Calculated properties

- La2CoNiCu2Si4 [P21/m, monoclinic], 2/2 superlattice: PET-OMat-S (machine-learned potential) volume 16.6 Å³ per atom
- Ba4AgAuO4F2 [C2/m, monoclinic]: SevenNet-l3i5 (machine-learned potential) volume 23.6 Å³ per atom
- Mn2NiPdAl4 [Pmmm, orthorhombic], 1/1 superlattice: LDA volume 12.3 Å³ per atom
- BaMgSbH [P4/nmm, tetragonal]: PBEsol volume 24.4 Å³ per atom
- La2VWN4 [Pmma, orthorhombic], 2/2 superlattice: PBEsol volume 13.6 Å³ per atom
- inverse Heusler Fe2CoSi: PET-OMat-S (machine-learned potential) volume 11.0 Å³ per atom
- Ba4Sr6PdPt [Pmmn], 2 + 2 superlattice: MACE-MPA-0 (machine-learned potential) volume 49.9 Å³ per atom
- AgCuAuInBi2 [Pmm2, orthorhombic], 1/1 superlattice: r2SCAN-L volume 24.4 Å³ per atom
- Hf2Ti2In2AlGa [Pmm2, orthorhombic], 2/2 superlattice: r2SCAN+SOC volume 18.6 Å³ per atom
- LiSmSe2 [R-3m]: PET-OMat-S (machine-learned potential) volume 24.4 Å³ per atom
- Nb2Se3 [P21/m, monoclinic]: PBEsol volume 19.5 Å³ per atom [experimental value: volume 20.02 Å³/atom (diffraction)]
- LiAuP2 [Cc, monoclinic]: PBEsol volume 17.1 Å³ per atom
- In2BrCl [P4/mmm, tetragonal], 1/1 superlattice: HSE06 volume 35.8 Å³ per atom
- NbCuNi [Imma, orthorhombic], 1/1 superlattice: PBEsol volume 12.9 Å³ per atom
- UAs2O6 [C2/m, monoclinic]: rVV10 volume 14.2 Å³ per atom
- TiCu5 [Cmmm, orthorhombic]: HSE06 volume 12.8 Å³ per atom
- α-Ti: LDA volume 16.1 Å³ per atom [experimental value: volume 17.64 Å³/atom (diffraction)]
- BaSrCu2Si4 [Amm2], 1 + 1 superlattice: r2SCAN volume 20.3 Å³ per atom
- AlB2-type WB2 [P6/mmm, hexagonal]: r2SCAN volume 8.7 Å³ per atom [experimental value: volume 8.03 Å³/atom (diffraction)]
- PdAu [Pm-3m, cubic], 1/1 superlattice: LDA volume 15.3 Å³ per atom
- AgPtCu2 [P2/m], 1 + 1 superlattice: WC volume 13.9 Å³ per atom
- tetragonal Mo2B [I4/mcm, tetragonal]: r2SCAN volume 12.1 Å³ per atom [experimental value: volume 12.15 Å³/atom (diffraction)]
- TaNb5 [P-3m1, trigonal]: PET-OMat-S (machine-learned potential) volume 18.3 Å³ per atom
- Mg2TiGeO6 [C2/m, monoclinic], 1/1 superlattice: SevenNet-0 (machine-learned potential) volume 9.7 Å³ per atom